Calculated properties

* rhombohedral VZrN2 (R-3m, no. 166): PET-OMat-S (machine-learned potential) ΔE_f -1.3 eV/atom
* tetragonal Sn2AuCu2In (I4mm, no. 107): PET-OMat-S (machine-learned potential) ΔE_f 0.0 eV/atom
* orthorhombic TaTi2HfO8 (Imm2, no. 44): r2SCAN+rVV10 (remark: doubtful: it includes the strain energy of another functional's geometry) ΔE_f -3.4 eV/atom
* rhombohedral ordered PtRuGe0.5Si0.5 (R3m, no. 160): DFT-PBEsol ΔE_f -0.3 eV/atom
* trigonal Al2Zr4CN (P-3m1, no. 164): SevenNet-l3i5 (machine-learned potential) ΔE_f -0.9 eV/atom
* RbAu4In6 (P-6m2): SCAN (remark: doubtful: it includes the strain energy of another functional's geometry) ΔE_f -0.4 eV/atom
* LuTi2S4I (P4/mmm): DFT-PBEsol ΔE_f -1.3 eV/atom
* monoclinic SnSi11 (C2, no. 5): DFT (LDA) ΔE_f 0.0 eV/atom
* rhombohedral Ga2YLaO6 (R32, no. 155): DFT-PBEsol (remark: doubtful: it includes the strain energy of another functional's geometry) ΔE_f -2.7 eV/atom
* hexagonal WO3 (P6/mmm, no. 191): rSCAN (remark: doubtful: it includes the strain energy of another functional's geometry) ΔE_f -2.3 eV/atom; vs expt.: WO3 (P21/c): formation enthalpy -842.9 kJ/mol
* orthorhombic ordered Ni2In0.4Al0.6 (Pnnm, no. 58): DFT-PBE ΔE_f -0.3 eV/atom
* trigonal Al3Y2BN6 (P3m1, no. 156): RPBE (remark: doubtful: it includes the strain energy of another functional's geometry) ΔE_f -1.0 eV/atom
* PdNiSn2 (Pmn21): rSCAN (remark: doubtful: it includes the strain energy of another functional's geometry) ΔE_f -0.3 eV/atom
* trigonal ordered Mg0.25Cd0.5Zn0.25S (P3m1, no. 156): MACE-MPA-0+D3(BJ) (machine-learned potential) ΔE_f -0.9 eV/atom
* trigonal MoWC (P3m1, no. 156): DFT-PBEsol ΔE_f -0.1 eV/atom
* Tl3I2Br (P-6m2): DFT-PBEsol (remark: doubtful: it includes the strain energy of another functional's geometry) ΔE_f -0.8 eV/atom